Li₂WO₃(TeO₃) (P2₁/c) by vdW-DF2 → lattice parameter a 5.499 Å, lattice parameter b 13.481 Å, length of lattice vector c 8.648 Å, β 124.98 °
half-Heusler TiNiSn (F-43m) by PBE+D3 → compression modulus 136 GPa; vs observed: bulk modulus 124.9 GPa
fluorite CeO₂ by revPBE+D3 → rigidity modulus μ of the isotropic aggregate 73.3 GPa, polycrystalline elastic modulus E 193 GPa, polycrystalline Poisson's ratio ν 0.318, C11 338 GPa, C12 97.1 GPa, C13 97.1 GPa; vs observed: shear modulus 82.7 GPa (cubic fluorite, ceramic, ultrasonic shear sound speed and XRD density), Young's modulus 200 GPa (ceramic, 297 K), Poisson's ratio 0.311 (cubic), C11 403 GPa (Brillouin scattering), C12 105 GPa (Brillouin scattering)
Y3Sc2Al3O12 (Ia-3d) by r2SCANh → calculated band-gap energy 5.9 eV; vs observed: band gap 6.0 eV (garnet, 298 K)